Calculated properties

With HSE06 hybrid DFT, we obtain for MgSbO(BO3) (Pnma) a calculated bandgap of 4.66 eV.
With r2SCAN meta-GGA, we obtain for TbRu2P2 (I4/mmm) (remark: 4f levels left out) a calculated bandgap of 0.00 eV.
Calculations on silicon ditelluride (I-42d) with r²SCAN+rVV10 yield a calculated bandgap of 1.17 eV.
Calculations on AgAsSe (R-3m) with HSE06 hybrid DFT yield a calculated bandgap of 0.00 eV.
With HSE06 hybrid DFT, we obtain for BaGeTeS (Pmn21) a calculated bandgap of 1.27 eV.
Calculations on tantalum oxytribromide (Immm) with HSE06+D3 yield a calculated bandgap of 3.17 eV.
Calculations on BaCdSbF (P4/nmm) with HSE06 hybrid DFT yield a calculated bandgap of 0.87 eV.
Calculations on K2NiF4-type strontium orthostannate (I4/mmm) with HSE06 hybrid DFT yield a calculated bandgap of 4.51 eV. Experimentally, Sr2SnO4 (Cmce) has an optical gap of 4.6 eV (roughly, at an unstated temperature, by optical absorption).
With evGW0, we obtain for gallium selenide (P-3m1) a calculated bandgap of 2.19 eV. When GaSe (phase not stated) is measured, the band gap is 2.02 eV.
With DD-r²SCANH with spin-orbit coupling, we obtain for SrSbS2Cl (Pnma) a calculated bandgap of 2.60 eV.
Calculations on La3P2I (Immm) with r²SCAN+rVV10 yield a calculated bandgap of 0.00 eV.
Calculations on orthorhombic zinc chloride with HSE06 hybrid DFT yield a calculated bandgap of 5.59 eV.
Calculations on monoclinic Sr2ScSbO6 with HSE06 hybrid DFT yield a calculated bandgap of 5.71 eV.
Calculations on sodium hydrogen sulfide (R3m) with HSE06+D3 yield a calculated bandgap of 4.56 eV.
With HSE06 hybrid DFT, we obtain for PbFCl-type strontium fluorobromide a calculated bandgap of 6.47 eV.
With r2SCAN meta-GGA, we obtain for tungsten oxytribromide (C2/m) (no spin) a calculated bandgap of 0.63 eV.
With r²SCAN+rVV10, we obtain for sodium hexachloropalladate(IV) (P-31m) a calculated bandgap of 1.22 eV.
With GW (G0W0 from r²SCAN), we obtain for CaAl2Si2-type BaCd2As2 (start: r²SCAN) a calculated bandgap of 1.01 eV. Measurements on it find a band gap of 0.4 eV (CaAl2Si2-type trigonal, ceramic, four-probe electrical resistivity versus temperature).
Calculations on Cs2HfCl6 (P-3m1) with DD-r²SCANH with spin-orbit coupling yield a calculated bandgap of 7.37 eV. In experiments on Cs2HfCl6 (Fm-3m), the optical gap is 5.6 eV (powder, photoluminescence excitation maximum of the intrinsic 375 nm emission).
Calculations on ZrNb2B2 (P4/mbm) with r2SCAN meta-GGA yield a calculated bandgap of 0.00 eV.
With HSE06 hybrid DFT, we obtain for yttrium metaborate (P-6c2) a calculated bandgap of 6.05 eV.
With evGW0, we obtain for MoTeO5 (Ima2) a calculated bandgap of 4.44 eV.
With HSE06 hybrid DFT, we obtain for Ba2ZrSeS3 (Immm) a calculated bandgap of 1.25 eV.
With HSE06 hybrid DFT, we obtain for olivine-type Mg2SiS4 (Pnma) a calculated bandgap of 4.03 eV.